Calculated properties

crystal	symmetry	case	functional	cell volume per atom [Å³/atom]	experimental value
C2N2Se	Cmce	at 8 GPa	r²SCAN+rVV10	14.9	C2N2Se (Pbca) at ambient pressure: volume 18.94 Å³/atom (200 K, diffraction)
Cs2UO4	Cmmm	+1% uniaxial strain along [100]	r2SCAN	27.1	-